Calculated properties

formula & symmetry & theory & volume [Å³ per atom] & experiment \\
\hline
RbZr$_2$OTe$_2$ & #123 & DFT (PBEsol) & 26.4 & - \\
IrGe & Pnma & r2SCAN meta-GGA & 15.6 & volume = 15.37 Å³/atom (diffraction) \\
Ti$_2$InO & #194 & r2SCAN+rVV10 & 14.1 & - \\
MgGa$_2$O$_4$ & #62 & r2SCAN meta-GGA & 9.5 & - \\
BiVO$_2$F$_6$ & #38 & r2SCAN+rVV10 & 12.8 & - \\
Hf$_3$GaC$_2$ & #166 & r2SCAN meta-GGA & 15.0 & - \\
Ba$_{13}$Au$_{14}$Bi$_{14}$ & #166 & r2SCAN meta-GGA & 32.9 & - \\
Nb$_{12}$Sb$_7$Te$_{21}$ & #160 & r2SCAN meta-GGA & 24.3 & - \\
AlSi2B4O5N4(OH) & P1 & r2SCAN meta-GGA & 10.1 & - \\
CaTiV$_2$O$_7$ & #62 & r2SCAN+U & 13.1 & - \\
Ti$_7$Pd$_{11}$In$_2$ & #123 & r2SCAN meta-GGA & 15.9 & - \\
Sr$_2$Ca$_2$Ni$_{13}$ & #166 & r2SCAN meta-GGA & 15.9 & - \\
Ba$_2$BiInS$_5$ & #62 & r2SCAN+rVV10 & 28.0 & Ba2BiInS5 (Cmc21): volume = 27.36 Å³/atom (293 K, diffraction) \\
MgBeS$_2$ & #33 & r2SCAN meta-GGA & 18.2 & - \\
Rb$_2$NbO$_3$ & #12 & r2SCAN meta-GGA & 18.4 & - \\
Cu$_{27}$Pb$_2$Sn$_{24}$Bi$_4$ & #12 & r2SCAN meta-GGA & 19.8 & - \\